In the lab, CdZn3Se4 (alloy, F-43m) shows a band gap of 2.46 eV (film, 15 K, photoluminescence).
Task: estimate the HSE06@PBE result for CdZn3Se4 (space group Pmm2) (+1.2% biaxial strain in the (100) plane).
Answer: calculated band-gap energy 1.64 eV

Q: What does r²SCAN give for Pb2SnTiO6 (space group I4/m)?
A: The mean atomic volume is 12.9 Å³/atom.

Measurements on CuAl2 (I4/mcm) find a volume of 14.96 Å³/atom (diffraction).
Q: What does PBE give for fluorite-type copper dialuminide (space group Fm-3m, #225)?
A: The mean atomic volume is 16.1 Å³/atom.

Task: estimate the PET-OMAD-S+D3(BJ) (machine-learned potential) result for GaIn2Sc5N8 (space group Cm, #8) (+0.75% [100] uniaxial strain).
Answer: mean atomic volume 11.1 Å³/atom

In experiments on unstrained CuGaO2 (phase not stated), the optical gap is 3.6 eV (direct absorption edge, at F and L points).
Task: estimate the GW (G0W0 from PBE) result for 2H delafossite copper gallium oxide (-0.5% (0001) biaxial strain).
Answer: calculated band-gap energy 1.88 eV

Task: estimate the HSE06 result for a free-standing 2D crystal of Sc2Se2Te.
Answer: calculated band-gap energy 1.71 eV

Task: estimate the r²SCAN result for Sn2GeC (space group P-4m2, #115) (ε_biax = +2% in the (001) plane, all other strains zero).
Answer: avg. NN distance rNN 2.397 angstrom, shortest bond length from C to its first coordination sphere 2.331 angstrom and largest C–ligand distance in the first coordination shell 2.331 angstrom

Q: What does PBEsol give for Zr3HfO8 (space group Pmm2, #25) (+2.4% [001] uniaxial strain)?
A: The unit-cell edge length a is 3.570 angstrom, the b lattice parameter is 7.137 angstrom, the c lattice constant is 5.288 angstrom, the crystallographic density Dx is 7.150 g/cm³, the avg. NN distance rNN is 2.061 angstrom and the shortest bond length from O to its first coordination sphere is 2.052 angstrom.

Q: What does r²SCAN give for InGa5N6 (space group Cm)?
A: The mean atomic volume is 12.1 Å³/atom.

Q: What does PBEsol give for TiZr2HfO8 (space group I-42m, #121)?
A: The unit-cell edge length a is 5.016 angstrom, the c lattice constant is 10.37 angstrom, the crystallographic density Dx is 6.838 g/cm³, the avg. NN distance rNN is 1.977 angstrom, the shortest bond length from Hf to its first coordination sphere is 2.182 angstrom and the largest Hf–ligand distance in the first coordination shell is 2.184 angstrom.

Task: estimate the PBEsol result for TiZrHfN3 (space group P3m1, #156) (ε_biax = +2.25% in the (0001) plane, all other strains zero).
Answer: avg. NN distance rNN 2.224 angstrom, shortest bond length from Ti to its first coordination sphere 2.177 angstrom and largest Ti–ligand distance in the first coordination shell 2.231 angstrom

Task: estimate the CHGNet 0.3.0 (machine-learned potential) result for Nb2Ti3HfN6 (space group P3m1, #156) (at 2 GPa).
Answer: mean atomic volume 10.3 Å³/atom

Task: estimate the PBE result for inverse perovskite AlSc3C.
Answer: formation enthalpy -0.64 eV/atom

Task: estimate the rev-vdW-DF2 result for Sn2Ge2SSe7 (space group Cm).
Answer: calculated band-gap energy 0.00 eV

Q: What does vdW-DF-cx give for Al2NP (space group P-6m2, #187)?
A: The directional harmonic mean hole mass ⟨1/mh*⟩⁻¹ is 1.269 m0.

Q: What does PET-MAD-S 1.6 (machine-learned potential) give for Hg4S3Te (space group P3m1, #156) (remark: without LO-TO splitting)?
A: The highest-frequency Γ mode without LO–TO splitting is 271 1/cm.

When MoS2 (R3m) is measured, the volume is 17.73 Å³/atom (diffraction).
Task: estimate the PBE+D3(BJ) result for rhombohedral molybdenum disulfide.
Answer: mean atomic volume 17.2 Å³/atom

Task: estimate the PBEsol result for Hf3Si3N8 (space group R3) (+2.25% shear strain between [0001] and [1-100]).
Answer: CBM effective mass 1.00 m0

Q: What does WC give for TiMoAl (space group F-43m)?
A: The density of states within about 0.2 eV of the Fermi energy is 1.436 states/eV per atom and the mean Fermi speed is 2.262 10⁵ m/s.

Q: What does PBE+D3(BJ) give for Mo2S3Se (space group P-3m1) (+2% biaxial strain in the (0001) plane)?
A: The unit-cell edge length a is 3.243 angstrom, the c lattice constant is 24.32 angstrom, the crystallographic density Dx is 5.505 g/cm³, the avg. NN distance rNN is 2.436 angstrom, the shortest bond length from Mo to its first coordination sphere is 2.412 angstrom and the largest Mo–ligand distance in the first coordination shell is 2.529 angstrom.

Task: estimate the TPSS result for CrTaN2 (space group P4/mmm) (spins alternating (001) planes).
Answer: magnetization M 0.00 μB per atom

When TiN (Fm-3m) is measured, the C44 is 163 GPa (cubic), the Poisson's ratio is 0.25, the longitudinal speed of sound is 9.4 km/s (Brillouin scattering), the transverse speed of sound is 5.72 km/s (Brillouin scattering) and the Debye temperature is 636 K (rock-salt (B1)).
Task: estimate the PBE result for rock-salt TiN (space group Fm-3m).
Answer: c44 163.0 GPa, Poisson's ratio νH in the Hill approximation 0.227, polycrystalline P-wave velocity 9.941 km/s, transverse wave speed cT in a polycrystalline solid 5.906 km/s and θD^el 915.6 K

Q: What does PBEsol give for zirconium monosulfide (space group P4/nmm, #129)?
A: The density of states within about 0.2 eV of the Fermi energy is 0.619 states/eV per atom and the mean Fermi speed is 5.427 10⁵ m/s.

Q: What does PBEsol give for SnMgSiGeN4 (space group Cm) (+2% biaxial strain in the (001) plane, other dimensions held)?
A: The calculated minimum direct band gap is 1.628 eV.